Calculated properties

According to TASK, cubic GaCoFeCr (F4̄3m, no. 216) has a magnetization M of 1.40 μB/atom. Measurements on it find a saturation moment per atom of 0.5175 μB (cubic quaternary Heusler, LiMgPdSn type, 8 K, magnetisation isotherm).
At the PBEsol+SOC level, orthorhombic EuBaH₂Cl₂ (Imma, no. 74) shows a magnetization M of 1.16 μB/atom.
According to DFT (PBEsol), CsCo3O6 (C2/m) has a magnetization M of 0.20 μB/atom.
At the HISS level, orthorhombic Pt₃Zn₅V (Imm2, no. 44) (remark: doubtful: the cell isn't fully relaxed) shows a magnetization M of 0.31 μB/atom.
At the DFT (r2SCAN) level, the (001) orthorhombic Sn₆Au₂Mn surface (Immm, no. 71) (14.3 Å slab) shows a magnetization M of 0.30 μB/atom.
At the hybrid DFT (HSE06) level, RuFeRhGa (F-43m) shows a magnetization M of 1.07 μB/atom.
At the DFT (PBEsol) level, the (11-20) surface of Rh2Co4Pt (R3m) (3.9 Å film) shows a magnetization M of 1.27 μB/atom.
At the DFT (PBEsol) level, the (11-20) surface of Co3Pt2NiSi3 (P3m1) (3.8 Å film) shows a magnetization M of 0.40 μB/atom.
According to DFT (r2SCAN), tetragonal MoGeO₄ (I4₁md, no. 109) has a magnetization M of 0.33 μB/atom.
At the DFT (PBEsol) level, Fe4Rh5Zn (P4/mmm) shows a magnetization M of 1.72 μB/atom.
At the OFR2 level, orthorhombic NiZn₂MgO₄ (Cmmm, no. 65) shows a magnetization M of 0.25 μB/atom.
At the DFT (r2SCAN) level, a (110) film of GaFeMn₂ (approx. thickness 8 Å, Al instead of the outermost Ga) shows a magnetization M of 1.91 μB/atom.
At the hybrid DFT (HSE06) level, a (0001) film of Al₄Ir₂Mn (around 13 Å in thickness, indices relative to the ordered structure's axes, outermost Al exchanged for Sn) shows a magnetization M of 0.52 μB/atom.
According to hybrid DFT (HSE06), the (101) tetragonal MnK₂Cl₄Br₂ surface (I4/mmm, no. 139) (5.7 Å slab) has a magnetization M of 0.33 μB/atom.
At the DFT (PBEsol) level, the (101̄0) trigonal CrAg₂O₂ surface (P3̄m1, no. 164) (7.6 Å slab) shows a magnetization M of 0.53 μB/atom.
According to rVV10+SOC, trigonal manganese ditelluride (P3̄m1, no. 164) has a magnetization M of 1.04 μB/atom.